Computed values

[LDA] vanadium monoselenide (VSe) (Fm-3m), initially in the B1 phase (remark: not the ground state; doubtful: it includes the strain energy of another functional's geometry): formation energy = -0.26 eV/atom
[CHGNet 0.3.0 (machine-learned potential)] TiPdGe (titanium palladium germanide) (P-62m), -3% axial strain in the [11-20] direction: volume = 15.8 Å³/atom [measured: unstrained TiPdGe (P-62m): volume 15.52 Å³/atom (293 K, diffraction)]
[LDA] cubic barium fluoride: volume = 18.5 Å³/atom [measured: volume 19.86 Å³/atom (diffraction)]
[PBE+D3(BJ)] ordered LaCl1.5I1.5 (Amm2), -1.5% axial strain in the [100] direction (remark: without LO-TO splitting): highest zone-center phonon = 211 cm-1
[PBE] antimony telluride (Sb2Te3), 2D sheet, uniaxially strained by +1.6% along a shortest lattice vector, transverse dimensions unchanged (remark: without LO-TO splitting): highest zone-center phonon = 167 cm-1
[SevenNet-0 (machine-learned potential)] Hg2AsI (P3m1): formation energy = -0.02 eV/atom
[PBEsol] NaMg4LaSb4 (sodium magnesium lanthanum antimonide) (P2/m): electron effective mass = 0.31 m_e
[LDA] L12 MnNi3 (Pm-3m): density of states within about 0.2 eV of the Fermi level = 1.309 states/eV per atom, spin polarisation near the Fermi level = 22.83 %, largest spin moment on one atom = 2.783 μB [measured: ordered moment 3.18 μB (Cu3Au type, ordered, for Mn, 298 K, neutron diffraction)]